First-principles data

rutile-type CoF2, (001) in-plane biaxial strain of -3.6%; PBEsol+U; maximum local spin moment: 2.737 μ_B; strain energy Es: 15.01 meV atom⁻¹; mean in-plane stress σ∥ (positive = tensile): -6.072 GPa [measured: unstrained CoF2 (rutile, P42/mnm): ordered moment 2.57 μB (powder, for Co, neutron diffraction)]
CoNi11O16 in P-4m2, #115; PBE+U; maximum local spin moment: 3.010 μ_B
perovskite EuTiO3 in Pm-3m, #221; rSCAN; maximum local spin moment: 6.433 μ_B
CaFe2TiO6 in R3; TPSS; maximum local spin moment: 3.715 μ_B
Li2Mn3VO8 in C2/m, #12; vdW-DF; maximum local spin moment: 3.334 μ_B
VOF in P21, #4; PBE+U; maximum local spin moment: 1.970 μ_B
La3Re2O10 in C2/m, #12, (001) in-plane biaxial strain of -0.75%; LAK; maximum local spin moment: 0.352 μ_B
Ba2SrIrO6 in Fm-3m, #225, under uniaxial strain of -3% in the [001] direction, other dimensions fixed; r2SCAN (remark: not the ground state); maximum local spin moment: 1.646 μ_B
LiCrO2 in C2/m, #12; HSEsol; maximum local spin moment: 2.807 μ_B [measured: LiCrO2 (R-3m): ordered moment 2.68 μB (for Cr, give or take 0.13)]
HfNbTi2O8 in Cmm2, #35; PBEsol; maximum local spin moment: 0.281 μ_B
NiWO4 in Cmmm, #65, collinear AFM, moments changing sign from one (110) plane to the next; LDA; maximum local spin moment: 1.118 μ_B [measured: NiWO4 (P2/c): ordered moment 2.25 μB (for Ni, by neutron diffraction, on a single crystal)]
CuPbF6 in P-1, #2, +0.75% [001]/[100] shear strain; HSEsol; maximum local spin moment: 0.849 μ_B
KCo4Ge2 in I4/mcm; PBE; maximum local spin moment: 1.340 μ_B
NaCoW2O8 in P2/c, #13; PBE+U; maximum local spin moment: 3.100 μ_B
Zr3V3C in Fd-3m, #227; PBE; maximum local spin moment: 0.000 μ_B
NiPSe3 in R3, #146; rev-vdW-DF2; maximum local spin moment: 0.890 μ_B
TaTiV2O8 in Cm, #8; PBEsol; maximum local spin moment: 1.006 μ_B
MnFe2Al in I4/mmm, #139; HSEsol; maximum local spin moment: 3.394 μ_B
Co6BGe4 in P63/mmc; PBE; maximum local spin moment: 0.000 μ_B
W2FeB2 in P4/mbm; PBE; maximum local spin moment: 1.610 μ_B
CrFe3O6 in R3; r2SCAN; maximum local spin moment: 3.951 μ_B
CdMnZnSe3 in Imm2; PBEsol (remark: not the ground state); maximum local spin moment: 4.252 μ_B
Mn2ZrTiO6 in R3, -0.75% biaxial strain in the (0001) plane; LDA; maximum local spin moment: 4.174 μ_B; strain energy Es: 1.410 meV atom⁻¹; mean in-plane stress σ∥ (positive = tensile): -2.534 GPa
Co2OF3 in Imma, #74; r2SCAN; maximum local spin moment: 2.980 μ_B